intermetallic V₃Mo₂Ru (space group P4/mmm, tetragonal) by r²SCAN => E_form -0.2 eV/atom
ErNiGe3 (space group Cmmm) by r²SCAN => E_form -0.6 eV/atom
rubidium magnesium tin telluride (Rb₂MgSnTe₄) (space group I4̄2m, tetragonal) by r2SCAN+rVV10 => E_form -0.9 eV/atom
sodium uranium neptunium selenide (Na₂UNp₂Se₆) (space group C2/m, monoclinic) by r2SCAN+rVV10 => E_form -1.7 eV/atom
strontium technetium oxide (Sr₄Tc₃O₁₀) (space group I4/mmm, tetragonal) by r²SCAN => E_form -2.5 eV/atom
Cs₂Si₂S₅ (space group C2/c, monoclinic) by r2SCAN+rVV10 => E_form -1.2 eV/atom
strontium silver bromide (SrAgBr₆) (space group P1̄, triclinic) by r2SCAN+rVV10 => E_form -1.0 eV/atom
intermetallic LaZn₅ (space group P6/mmm, hexagonal) by r²SCAN => E_form -0.3 eV/atom [measured: formation enthalpy = -188.4 kJ/mol, or -0.3254 eV/atom (powder, 298 K, solution calorimetry in liquid tin)]
radium platinum hydride (Ra₂PtH₆) (space group Cmce, orthorhombic) by r²SCAN => E_form -0.6 eV/atom
cesium lithium iridium hydride (Cs₂LiIrH₆) (space group P3̄m1, trigonal) by r²SCAN => E_form -0.5 eV/atom
sodium cerium protactinium telluride (Na₂CePaTe₄) (space group P2/m, monoclinic) by r2SCAN+rVV10 => E_form -1.3 eV/atom
intermetallic HfPt₁₂Sn₃ (space group P4/mmm, tetragonal) by r²SCAN => E_form -0.6 eV/atom
Bi₆ZnO₄(AsO₄)₄ (space group P1, triclinic) by r²SCAN => E_form -1.4 eV/atom
Mn3NiAl4 (space group P4/mmm) by r²SCAN => E_form -0.4 eV/atom
K6TcP4 (space group P63mc) by r2SCAN+rVV10 => E_form -0.5 eV/atom
intermetallic Ti₈Ta₂Rh (space group C2/m, monoclinic) by r²SCAN => E_form -0.1 eV/atom
calcium manganese iridium silicide (CaMnIrSi₂) (space group I4̄m2, tetragonal) by r²SCAN => E_form -0.8 eV/atom
Cs3GeCl6 (space group P21/c) by r2SCAN+rVV10 => E_form -1.8 eV/atom
intermetallic Zr₄V₄Ni₃Ru (space group Amm2, orthorhombic) by r²SCAN => E_form -0.3 eV/atom
Tl₂Pb₂Ge₂O₇ (space group P3̄m1, trigonal) by r²SCAN => E_form -1.4 eV/atom
strontium lutetium rhenium oxide (Sr₂LuReO₆) (space group P1̄, triclinic) by r²SCAN => E_form -2.9 eV/atom
Na3Ni2RuO6 (space group C2/m) by r2SCAN+U => E_form -1.5 eV/atom
CeTe₂Se (space group Cmcm, orthorhombic) by r2SCAN+rVV10 => E_form -1.3 eV/atom
thallium gallium uranium bromide (TlGa₂UBr₈) (space group P2/m, monoclinic) by r2SCAN+rVV10 => E_form -1.0 eV/atom